| crystal | space group | case | theory | remark | result | measured |
|---|---|---|---|---|---|---|
| ordered MgGe0.5Si0.5N2 | Pc | [100] axis strained uniaxially by +0.8% | DFT (PBEsol) | - | conduction-band effective mass 0.30 mₑ | - |
| PtNi4 | R-3m | -1% isotropic strain within the (0001) plane | EAM (force field) | - | strain energy 2.573 meV/atom; average of the two in-plane principal stresses (tension taken as positive) -3.635 GPa | - |
| RbSn2PCl6 | P4/mmm | +2.4% biaxial (100) strain at constant perpendicular cell length | DFT (PBEsol) | - | density of states within about 0.2 eV of the Fermi energy 1.446 states/eV per atom; strain energy 7.517 meV/atom; average of the two in-plane principal stresses (tension taken as positive) 1.525 GPa | - |
| Fe | Fm-3m | - | DFT (PBEsol) | doubtful | density of states within about 0.2 eV of the Fermi energy 1.629 states/eV per atom; average band velocity magnitude at E_F 3.750 10⁵ m/s; ħω_p (directional average) 8.527 eV; bulk resistivity × MFP, directional mean 3.068 10⁻¹⁶ Ω m² | Fe (Im-3m): plasma energy = 3.94 eV (from infrared Drude fit, optical) |
| In3GaP4 | P-43m | - | SevenNet-0 (machine-learned potential) | - | formation enthalpy -0.25 eV per atom | - |
| PbSiGe2 | Pmm2 | under +6.75% shear between [100] and [001] | DFT-LDA | - | density of states within about 0.2 eV of the Fermi energy 0.072 states/eV per atom; strain energy 17.28 meV/atom; shear component of the stress tensor 3.240 GPa | - |
| NaBr | Fm-3m | in the unit cell of AgBr | r2SCAN meta-GGA | - | elastic constant C44 11.44 GPa; Poisson's ratio from the Hill-averaged bulk and shear moduli 0.279; polycrystalline longitudinal sound velocity 3.961 km/s; transverse wave speed c_T in a polycrystalline solid 2.192 km/s; θ_D from elastic constants 250.9 K | unstrained NaBr (Fm-3m): Poisson's ratio = 0.27 (single crystal, 300 K, isotropic average of handbook single-crystal elastic constants), longitudinal speed of sound = 3.284 km/s (298 K); unstrained NaBr (cubic, Fm-3m): C44 = 9.98 GPa (single crystal, 300 K), Debye temperature = 225 K (single crystal); unstrained NaBr (rock salt, Fm-3m): transverse speed of sound = 1.928 km/s (298 K, Hill average of single-crystal elastic constants, ultrasonic pulse) |
| VGe2Sb | R3m | +3.6% biaxial (0001) strain at constant perpendicular cell length | DFT (PBEsol) | - | density of states within about 0.2 eV of the Fermi energy 0.849 states/eV per atom; average band velocity magnitude at E_F 2.387 10⁵ m/s; strain energy 21.40 meV/atom; average of the two in-plane principal stresses (tension taken as positive) 4.489 GPa | - |
| BaCo2Bi2O | P4/mmm | -1.5% biaxial strain in the (001) plane | DFT (PBE) | - | density of states within about 0.2 eV of the Fermi energy 1.090 states/eV per atom; spin polarization around the Fermi energy -31.90 %; max. atomic spin moment m_s 1.353 μB; strain energy 3.260 meV/atom; average of the two in-plane principal stresses (tension taken as positive) -1.433 GPa | - |
| NaPdFeF6 | P4_2nm | - | PBE+U | - | total magnetic moment per atom 0.33 μB/atom | - |
| ordered Hf0.5Zr0.5O2 | P-4m2 | [110] axis strained uniaxially by -1.6% | r2SCAN meta-GGA | - | conduction-band effective mass 0.93 mₑ | - |
| PbRuO3 | Pm-3m | - | DFT (PBEsol) | - | crystal density 9.759 g/cm3; avg. NN distance r_NN 2.127 Å; lattice parameter a 3.928 Å; average of the 12 shortest interatomic distances from the Pb site 2.778 Å | - |
| InGa2PBi2 | I-4m2 | [100] axis strained uniaxially by +2% | DFT (PBEsol) | - | cell volume per atom 29.4 Å3/atom | - |
| zinc-blende SnC | F-43m | - | DFT-LDA | - | cell volume per atom 15.9 Å3/atom | - |
| ordered Hf0.5Zr0.5NbO4 | Pmm2 | -0.5% isotropic strain within the (001) plane | PW91 | - | cell volume per atom 11.0 Å3/atom | - |
| Ru2Ni | C2/m | -1.5% isotropic strain within the (001) plane | DFT (PBEsol) | - | longest Ru–neighbour distance in the first coordination sphere 2.626 Å; out-of-plane strain normal to (001) 1.408 % | - |
| CuCl2 | Pnnm | -3% biaxial strain in the (010) plane, other dimensions held | DFT-LDA | - | density of states within about 0.2 eV of the Fermi energy 0.911 states/eV per atom; max. atomic spin moment m_s 0.000 μB | unstrained CuCl2 (monoclinic layered, C2/m): ordered moment = 0.5 μB (for Cu, 2 K, neutron powder diffraction) |
| BiSb | R3m | [0001] axis strained uniaxially by +1.5% | DFT-LDA | - | lattice parameter a 4.379 Å; lattice constant c 11.40 Å; crystal density 8.701 g/cm3; avg. NN distance r_NN 2.974 Å; smallest first-neighbour distance of bismuth 2.974 Å; longest Bi–neighbour distance in the first coordination sphere 3.374 Å | unstrained BiSb (R-3m): density = 8.392 g/cm³ (284.15 K, specific gravity of Bi-Sb alloy) |
| InLuO3 | R32 | - | MACE-MPA-0+D3(BJ) (machine-learned potential) | - | softest optical mode frequency at q = 0 (negative if unstable) 115.6 1/cm | - |
| R8 Ge | R-3 | - | DFT (PBEsol) | - | softest optical mode frequency at q = 0 (negative if unstable) 53.53 1/cm | - |
| anti-litharge CuI | - | [110] axis strained uniaxially by -1% | r2SCAN+rVV10 | - | strain energy -0.046 meV/atom; uniaxial stress (+ tensile, − compressive) 0.056 GPa | - |
| EuAg4C4 | P4_2/n | - | PBE+U | - | theoretical E_g sampled on the k-grid (possibly larger than the full-zone gap, set to 0 when less than 0.1 eV) 0.00 eV | - |
| wurtzite GaAs | P63mc | +1% biaxial strain in the (10-10) plane | Tersoff (force field) | - | strain energy 1.934 meV/atom; average of the two in-plane principal stresses (tension taken as positive) 1.360 GPa | - |
| ThFe2 | Fd-3m | at 9 GPa | DFT (PBEsol) | - | density of states within about 0.2 eV of the Fermi energy 1.409 states/eV per atom; spin polarization around the Fermi energy -49.06 %; max. atomic spin moment m_s 1.406 μB | - |